When tetragonal K2LaReN4 in I-4, #82 is calculated with optPBE-vdW (remark: doubtful: it includes the strain energy of another functional's geometry), the E_f is -0.72 eV/atom.
When TiV3O8 in Immm is calculated with GAM (remark: doubtful: it includes the strain energy of another functional's geometry), the E_f is -2.05 eV/atom.
When tetragonal ZnIn2GeN4 in I-42m, #121 is calculated with DFT-r2SCAN, the E_f is -0.17 eV/atom.
We ran r²SCAN+D3(BJ) on GaAlSe3 in Cmc21 and found that its E_f is -0.76 eV/atom.
When Zr2MoB6 in P6/mmm is calculated with SevenNet-0 (machine-learned potential), the E_f is -0.82 eV/atom.
We ran optB88-vdW on monoclinic AlGaSb2O8 in Cm, #8 and found that its E_f is -1.75 eV/atom.
When YScIn2N4 in C2/m is calculated with PET-OMAD-S (machine-learned potential), the E_f is -0.89 eV/atom.
We ran PET-OMAD-S+D3(BJ) (machine-learned potential) on a sheet of InSb3STe5 in Cm (1 layer) and found that its E_f is -0.06 eV/atom.
When monoclinic CsVS2 in C2/c, #15 is calculated with DFT (LDA) (remark: doubtful: it includes the strain energy of another functional's geometry), the E_f is -1.20 eV/atom.
Experimentally, K2TiCl6 (Fm-3m) has a formation enthalpy of -1761 kJ/mol (powder, 298.15 K, National Bureau of Standards evaluation of thermochemical measurements). When vacancy-ordered double perovskite potassium hexachlorotitanate is calculated with r²SCAN+rVV10, the E_f is -2.15 eV/atom.
We ran r²SCAN+rVV10 on CaBiO2I in Cmcm and found that its E_f is -2.12 eV/atom.
We ran MACE-MPA-0 (machine-learned potential) on HfNb2VC4 in I4/mmm and found that its E_f is -0.63 eV/atom.
When trigonal AlSiS3 in P-31m, #162 is calculated with DFT-r2SCAN (remark: doubtful: it includes the strain energy of another functional's geometry), the E_f is -0.92 eV/atom.
When SrCa2As2P in Amm2 is calculated with DFT-HSE06, the E_f is -1.19 eV/atom.
When YAlSi in I41md is calculated with SOGGA (remark: doubtful: it includes the strain energy of another functional's geometry), the E_f is -0.66 eV/atom.
When hexagonal TaAs (tantalum arsenide) in P6_3/mmc, #194 is calculated with DFT-PBEsol, the E_f is -0.53 eV/atom.
When hexagonal Sc3Zn4Sn2 in P-62m, #189 is calculated with rMS-RPBEl, the E_f is -0.47 eV/atom.
We ran DFT-r2SCAN on orthorhombic BaSr3Mg4Ag4 in Amm2, #38 and found that its E_f is -0.20 eV/atom.
When orthorhombic Ti2CoNi3Al10 in Amm2, #38 is calculated with DFT-r2SCAN, the E_f is -0.55 eV/atom.
We ran PBEsol+D3 on monoclinic SnSeTe in C2, #5 and found that its E_f is -0.17 eV/atom.
When tetragonal HfGeO4 (hafnium germanate) in P-42_1m, #113 is calculated with DFT (LDA) (remark: doubtful: it includes the strain energy of another functional's geometry), the E_f is -2.84 eV/atom.
When an isolated sheet of rhombohedral ZrTeHI in R3m, #160 (1 ML) is calculated with PET-OMat-S (machine-learned potential) (remark: doubtful: it includes the strain energy of another functional's geometry), the E_f is -0.88 eV/atom.
When hexagonal Zr3Ti3Ge2Si in P-62m, #189 is calculated with DFT-PBEsol, the E_f is -0.85 eV/atom.
We ran DFT-r2SCAN on SrCoNi2 in R-3m and found that its E_f is 0.00 eV/atom.
When orthorhombic Pb2Sn2SeSTe2 in Pmm2, #25 is calculated with MS2, the E_f is -0.36 eV/atom.
We ran DFT (LDA) on rhombohedral BaSr2Cu in R-3m, #166 (remark: doubtful: it includes the strain energy of another functional's geometry) and found that its E_f is 0.11 eV/atom.
We ran PET-OMat-S (machine-learned potential) on Ba2LiAg3Ge4 in P-4m2 and found that its E_f is -0.32 eV/atom.
When orthorhombic WCo5Pt6 in Cmmm, #65 is calculated with DFT-r2SCAN, the E_f is -0.17 eV/atom.
When orthorhombic Cs2AgAuBr3Cl3 in Fmm2, #42 is calculated with MACE-MPA-0 (machine-learned potential), the E_f is -1.14 eV/atom.
When tetragonal Pt4PdNi5 in P4/mmm, #123 is calculated with DFT-r2SCAN, the E_f is -0.10 eV/atom.
We ran DFT-HSE06 on hexagonal HfNb2AlC2 in P6_3/mmc, #194 and found that its E_f is -0.80 eV/atom.
We ran DFT-HSE06 on monoclinic Eu2ZnCu3Ga4 in Cm, #8 (remark: doubtful: it includes the strain energy of another functional's geometry) and found that its E_f is -0.30 eV/atom.